Al$_{3}$Na$_{5}$F$_{14}$ (P4/mnc, no. 128)
functional: r2SCAN
formation energy: -3.54 eV per atom
experiment: formation enthalpy -7580 kJ/mol (298 K, thermochemical tables)